Simulation summary

| formula | symmetry | theory | formation energy per atom [eV atom⁻¹] | measured |
|---|---|---|---|---|
| KCu3S2 | R-3m | r2SCAN+rVV10 | -0.5 | - |
| In8(BH4)I7 | F-43m | r2SCAN+rVV10 | -0.3 | - |
| CrB2 | R-3m | PBEsol | -0.5 | CrB2 (P6/mmm): formation enthalpy = -119.4 kJ/mol (298 K, solute-solvent drop calorimetry) |
| RbBa2Al5Si3O16 | P1 | r2SCAN | -3.2 | - |
| Be2GeCN4 | I-4 | r2SCAN | -0.5 | - |
| Cu2InGaS4 | I-42m | r2SCAN | -0.7 | - |
| BaYbF4 | I41/amd | r2SCAN | -4.1 | - |
| MgGa2GeN4 | Cmc21 | r2SCAN | -0.7 | - |
| La2MgPd3Be12 | P6/mmm | r2SCAN | -0.2 | - |
| Be2SnGeP4 | I-4 | HSE06 | -0.3 | - |
| La3Bi5Tc8O40 | P1 | r2SCANh | -1.7 | - |
| RaSiO3 | P-1 | r2SCAN | -3.1 | - |
| Ge13Se3 | Pmma | HSE06 | -0.1 | - |
| WSi4As2P4 | P21/m | rev-vdW-DF2 | -0.1 | - |
| Li4In11Sb | I4/mmm | r2SCAN+rVV10 | -0.2 | - |
| β-TeO2 | Pbca | HSE06+D3 | -1.0 | formation enthalpy = -323 kJ/mol (orthorhombic) |
| NaLi2In3Se3S3 | P31m | r2SCAN | -1.0 | - |
| Y4Ta16Bi4Sb5O4 | Cmmm | r2SCAN+rVV10 | -0.8 | - |
| Bi3O3S | P-31m | r2SCAN | -0.9 | - |
| NbC8 | P6/mmm | r2SCAN | 0.3 | - |
| ZnGeAs2 | Pbam | r2SCAN+rVV10 | -0.1 | ZnGeAs2 (I-42d): formation enthalpy = -73.2 kJ/mol |
| VTcTe | F-43m | r2SCAN+rVV10 | -0.1 | - |
| Sn3TeSe2 | P21/c | r2SCAN+rVV10 | -0.4 | - |
| HoNiZnSi2 | P4/nmm | r2SCAN | -0.7 | - |